DFT results

crystal; symmetry; experimental value; method; result
LuRh3B; Pm-3m; a = 4.126 Å (powder); GGA-PBEsol; "theoretical density 11.72 g/cm^3; average nearest-neighbor distance 2.232 Å; length of lattice vector a 4.123 Å; average nearest-neighbor distance at the 12-coordinate Lu site 2.915 Å"
ordered ZnSe0.75S0.25; P-43m; -; Stillinger-Weber (force field); volume per atom 22.1 A^3/atom